When BaSrZr2O6 (P4/mmm, No. 123) is calculated with revPBE (remark: doubtful: it includes the strain energy of another functional's geometry), the ΔHf is -3.1 eV/atom.
We ran PBE on Pb6S3SeTe2 (C2/m, No. 12) (ε_[100] = -0.8%, uniaxial) and found that its a-axis length is 14.49 Å, its b lattice parameter is 4.416 Å, its c-axis length is 12.46 Å, its volumetric mass density is 7.688 g/cc, its average nearest-neighbor distance is 3.049 Å and its distance from tellurium to the closest atom in its first coordination shell is 3.218 Å.
When ScTaFeCo (P4mm) is calculated with PBE, the volumetric mass density is 9.488 g/cc, the average nearest-neighbor distance is 2.641 Å, the a-axis length is 3.073 Å, the c-axis length is 6.315 Å and the average distance from the Fe site to its 14 nearest neighbors is 2.860 Å.
We ran PET-OMat-S (machine-learned potential) on In3Al5Sb8 (Cm) (remark: without LO-TO splitting) and found that its highest phonon wavenumber at q = 0 (without LO–TO splitting) is 307 cm-1.
When CsAgF3 perovskite (under biaxial strain of +3% in the (001) plane) is calculated with MACE-MPA-0 (machine-learned potential), the mean atomic volume is 19 Å³/atom. In the lab, unstrained CsAgF3 (I4/mcm) shows a volume of 17.94 Å³/atom (diffraction).
When cubic PbHfO3 (Pm-3m) is calculated with LAK (remark: doubtful: it includes the strain energy of another functional's geometry), the ΔHf is -2.9 eV/atom.
When HfCrSb2 (P-3m1, No. 164) (+2% (0001) biaxial strain, out-of-plane dimension fixed) is calculated with PBEsol, the density of electronic states g(E) within roughly 0.4 eV on either side of the Fermi level is 0.591 states/eV per atom, the maximum spin magnetic moment on a single atom is 2.840 Bohr magnetons, the E_strain is 10.36 meV per atom and the mean in-plane stress σ∥ (positive = tensile) is 3.695 GPa.
We ran Vashishta (force field) on β-quartz silica and found that its mean atomic volume is 13 Å³/atom. Measurements on it find a volume of 13.23 Å³/atom (diffraction).
When LaAgO3 (Pm-3m, No. 221) is calculated with r²SCAN, the a-axis length is 4.060 Å, the volumetric mass density is 7.314 g/cc, the average nearest-neighbor distance is 2.198 Å, the distance from silver to the closest atom in its first coordination shell is 2.030 Å and the distance from Ag to its farthest first-shell neighbor is 2.030 Å.
We ran HSE06 on Sr3HfTi2O9 (P-3m1, No. 164) and found that its calculated band gap is 3.7 eV.
When ZnMnSSe (R3m, No. 160) is calculated with PET-OMat-S (machine-learned potential), the mean atomic volume is 18 Å³/atom.
When Ir2NiCuAl4 (Cmmm, No. 65) (ε_[010] = +1.2%, uniaxial) is calculated with PBE, the mean atomic volume is 13 Å³/atom.